First-principles data

tungsten(IV) sulfide [P63/mmc], strained +3% in shear between [11-20] and [0001] by HSE06@PBE => calculated band gap 1.33 eV; vs measured: WS2 (layered van der Waals crystal, P63/mmc): band gap 1.4 eV (300 K, ionic liquid-gated ambipolar transistor transfer curves)
CsTlTiBr6 [P3m1] by HSE06 => calculated band gap 2.68 eV
SnSSe [P3m1], P3m1 order with 40% unlike pairs by PBE+D3(BJ) => calculated band gap 0.42 eV; vs measured: SnSSe (alloy, P-3m1): band gap 1.59 eV (nanostructure, diffuse reflectance)
ZrTiSn2S8 [C2/m], -3.6% biaxial strain in the (001) plane by HSE03 => calculated band gap 0.70 eV
iron orthotantalate [F222], [100] axis strained uniaxially by +1.6% by mBJ => calculated band gap 2.84 eV
tetragonal YOCl [P4/nmm], +1.5% biaxial strain in the (001) plane by HSE06@PBE => calculated band gap 6.60 eV
tetragonal SrZrO3 [I4/mcm] by PBE0@PBE => calculated band gap 6.24 eV
Cd3SnSe3Te [P3m1], on the lattice of Cd3ZnSe3Te by HSE06 => calculated band gap 1.10 eV
Ba3ReH7 [P63/mmc], lattice fixed to that of Ca3ReH7 by WC => calculated band gap 0.00 eV
B1 rubidium chloride by SCAN => calculated band gap 5.55 eV; vs measured: band gap 8.5 eV
ordered In0.5Al0.5N [P3m1], ε_biax = +2% in the (11-20) plane by PBEsol => calculated band gap 0.66 eV; vs measured: In0.5Al0.5N (alloy, wurtzite, P63mc): optical gap 2.56 eV (film, sputtered on sapphire, degenerate n-type 10^20-10^21 cm-3, Burstein-Moss shifted)
TaWMo2S8 [Pmm2], [001] axis strained uniaxially by +1.6% by PBE+D3(BJ) => calculated band gap 0.00 eV
WBiBr [P-6m2] by rev-vdW-DF2 => calculated band gap 0.00 eV
diopside (calcium magnesium disilicate) [C2/c], [010] axis strained uniaxially by -1.5% by PBE+D3(BJ) => calculated band gap 4.96 eV
Ge3Si5 [P3m1] by HSE06 => calculated band gap 0.83 eV
cubic CaTiO3 [Pm-3m], at 4 GPa by GLLB-SC => calculated band gap 4.08 eV; vs measured: CaTiO3 (orthorhombic, Pnma) at ambient pressure: band gap 3.6 eV
Ta3CP2 [R32] by PBE => calculated band gap 0.00 eV
caesium chloride [F-43m] by HSE06@PBE => calculated band gap 5.65 eV; vs measured: CsCl (Pm-3m): band gap 8.2 eV
PtTiN2 [R-3m] by PW91 => calculated band gap 0.00 eV
ordered AlP0.5As0.5 [R3m] by GW (G0W0@PBE) => calculated band gap 2.05 eV
cadmium dichloride [Pnnm] by PBEsol => calculated band gap 2.58 eV; vs measured: CdCl2 (phase not stated): band gap 6.7 eV (35 K, approximate, onset of interband transition above exciton peak, reflectance)
CoTi [Pm-3m], lattice fixed to that of CoGa by LDA => calculated band gap 0.00 eV; vs measured: unstrained CoTi (Pm-3m): band gap 0 eV (a metal, no gap)
lithium metaniobate [C2/m], ε_biax = +0.5% in the (001) plane by HSE06@PBE => calculated band gap 5.64 eV; vs measured: unstrained LiNbO3 (R3c): band gap 4.0 eV (approximate)
SrSnTe3 [P63/mmc] by HSE03 => calculated band gap 0.00 eV
InGaO3 [R-3] by r²SCAN => calculated band gap 2.38 eV; vs measured: InGaO3 (β-Ga2O3 type, C2/m): band gap 3.3 eV (approximate)
PbSi5C6 [P31m] by PBE => calculated band gap 2.01 eV
ordered PbZr0.5Ti0.5O3 [P4mm] by GLLB-SC => calculated band gap 4.16 eV
Ti2Nb3Mo3 [Pmm2], +1.2% biaxial strain in the (010) plane by r²SCAN => calculated band gap 0.00 eV
Ag5CuIn2 [Pmm2], [010] axis strained uniaxially by +3% by PBE => calculated band gap 0.00 eV
WHfS2Te2 [P-6m2], under biaxial strain of -3% in the (0001) plane, other dimensions fixed by rev-vdW-DF2 => calculated band gap 0.00 eV
alpha-cobalt metal [P63/mmc], under biaxial strain of +2% in the (0001) plane, other dimensions fixed by PBEsol => calculated band gap 0.00 eV; vs measured: unstrained Co (P63/mmc): band gap 0 eV (a metal, no gap)
rocksalt magnesium monoxide, [110] axis strained uniaxially by -0.75% by GW (G0W0@PBE) => calculated band gap 6.93 eV; vs measured: unstrained MgO (magnesia, Fm-3m): band gap 7.8 eV